First-principles data

compound & space group & theory & bulk modulus K [GPa] & expt. \\
\hline
Y8C3Se4S & R-3m & DFT (r2SCAN) & 99 & - \\
monoclinic Ti1 V2 W2 & P2_1/m, monoclinic & DFT (r2SCAN) & 191 & - \\
monoclinic C5H6NO7V3 & P2_1, monoclinic & r2SCAN+rVV10 & 25 & - \\
monoclinic Cu1 P1 S4 & C2/c, monoclinic & r2SCAN+rVV10 & 18 & - \\
monoclinic C10H12La2O16 & P2_1/c, monoclinic & r2SCAN+rVV10 & 42 & - \\
tetragonal Au1 N1 Sc2 Zr1 & P4/mmm, tetragonal & DFT (r2SCAN) & 146 & - \\
CsNa3Li12Ge4O16 & I4/m & DFT (r2SCAN) & 72 & - \\
chalcopyrite AgInTe2 & - & r2SCAN+rVV10 & 45 & bulk modulus = 34.01 GPa (powder) \\
monoclinic Au2 Ir1 Sc8 & C2/m, monoclinic & DFT (r2SCAN) & 89 & - \\
rhombohedral Ir1 La8 Pt3 Te4 & R-3m, rhombohedral & r2SCAN+rVV10 & 65 & - \\
monoclinic Al2 Ge1 Pd8 & C2/m, monoclinic & DFT (r2SCAN) & 122 & - \\
tetragonal Cu2 Er1 Ge2 & I4/mmm, tetragonal & DFT (r2SCAN) & 114 & - \\